When Mo4S3Te5 (Cm) is calculated with GW (G0W0 from PBE), the calculated band gap Eg is 0.8 eV. We ran rev-vdW-DF2 on rhombohedral MoTaN (R3m) and found that its calculated band gap Eg is 0.0 eV. We ran optB86b-vdW on a (11-20) film of CdInPSe (about 8 Å thick (on the ordered crystal's own axes), with Sb for the outermost P) and found that its calculated band gap Eg is 1.2 eV. When zircon-type scandium vanadate (I4_1/amd) is calculated with HSE06, the calculated band gap Eg is 4.2 eV. Experiment gives it an optical gap of 3.49 eV (77 K, lowest band of the luminescence excitation spectrum). When monoclinic Ag3Au2Pd2 (110) (C2/m) (film 3.7 angstroms in thickness) is calculated with r²SCAN, the calculated band gap Eg is 0.0 eV. When tetragonal WNb2Si2 (100) (P4/mbm) (film 13.1 angstroms in thickness) is calculated with HSE06, the calculated band gap Eg is 0.0 eV. When tetragonal Ga4Ti2La (100) (I4/mmm) (film 13.7 angstroms in thickness) is calculated with HSE06, the calculated band gap Eg is 0.0 eV. When a (110)-oriented film of AgZrMg (slab thickness of about 12 Å, indexed in the ordered cell, Ag atoms nearest the surface replaced with Au) is calculated with HSE06, the calculated band gap Eg is 0.0 eV. We ran r²SCAN on Sb2Si3S9 (P63/m) and found that its calculated band gap Eg is 2.3 eV. We ran HSE06 on tetragonal Ru5Hf4Y (101) (P4/mmm) (film 12.7 angstroms in thickness) and found that its calculated band gap Eg is 0.0 eV. When RbK3Na2As2 (P3m1) is calculated with HSE06, the calculated band gap Eg is 0.7 eV. We ran HSE06+D3(BJ) on a sheet of PdZrMoSe6 (Cm) (2 layers) and found that its calculated band gap Eg is 0.0 eV. We ran TM on MoPd12 (Im-3) and found that its calculated band gap Eg is 0.0 eV. When orthorhombic Al2GaB2N5 (Imm2) is calculated with HSE06, the calculated band gap Eg is 4.0 eV. We ran HSEsol on the (100) surface of MnNi4Ge (C2/m) (3.7 Å film) and found that its calculated band gap Eg is 0.0 eV. When the (001) face of chlorargyrite (silver(I) chloride) (film 16.3 angstroms in thickness) is calculated with PBE0@PBE, the calculated band gap Eg is 3.2 eV. Experiment gives bulk AgCl (Fm-3m) a band gap of 3.2 eV (298 K). We ran HISS on orthorhombic PdMgF4 (010) (Cmmm) (film 13.3 angstroms in thickness) and found that its calculated band gap Eg is 0.0 eV. We ran HISS on Y2Cu2GeSn (P3m1) and found that its calculated band gap Eg is 0.0 eV. We ran HSE06 on monoclinic Ni2PtPdFe2Co2 (P2/m) and found that its calculated band gap Eg is 0.0 eV. When LiNbO3-type NiTiO3 is calculated with PBEsol (remark: not the ground state), the calculated band gap Eg is 0.6 eV. When the (11-20) surface of MgSc4AgZn2 (R-3m) (4.8 Å film) is calculated with LDA, the calculated band gap Eg is 0.0 eV. When hexagonal Al3CoTa2 (10-10) (P6_3/mmc) (film 4.4 angstroms in thickness) is calculated with HSE06, the calculated band gap Eg is 0.0 eV. When monoclinic Sb2SeTe2 (P2/m) is calculated with HSE06+D3(BJ), the calculated band gap Eg is 0.2 eV. Experimentally, Sb2SeTe2 (alloy, R-3m) has a band gap of 0.38 eV (4.2 K, infrared transmission). When monoclinic Zn3Hg2S4Se (010) (Cm) (film 5.9 angstroms in thickness) is calculated with HISS, the calculated band gap Eg is 2.9 eV. We ran N12 on tetragonal Ni4La2P3 (I-4m2) and found that its calculated band gap Eg is 0.0 eV. When tetragonal PtIrW2 (P4/mmm) is calculated with PBEsol, the calculated band gap Eg is 0.0 eV. When monoclinic Ge3Te4 (C2/m) is calculated with MS2, the calculated band gap Eg is 0.0 eV. When a freestanding sheet of rhombohedral OsLi2Cl6 (R-3) (thickness 1 layer) is calculated with HSE06 (remark: doubtful), the calculated band gap Eg is 1.4 eV. When orthorhombic Bi2SnIn2Ca (110) (Pmc2_1) (film 12.7 angstroms in thickness) is calculated with HSE06, the calculated band gap Eg is 0.0 eV. When monoclinic HgRhMg5 (C2/m) is calculated with PBEsol, the calculated band gap Eg is 0.0 eV. We ran r²SCAN on orthorhombic MoZrSi (001) (Pnma) (film 12.3 angstroms in thickness) and found that its calculated band gap Eg is 0.0 eV. We ran PBEsol+DMFT on Nb2V3Mo2 (R-3m) and found that its calculated band gap Eg is 0.0 eV.